DFT results

α-germanium monoselenide [Pnma] by HSE06 → computed energy gap 1.14 eV; vs experimental value: band gap 1.2 eV (optical)
CaSc2Se4 [P2/m] by HSE06 → computed energy gap 1.54 eV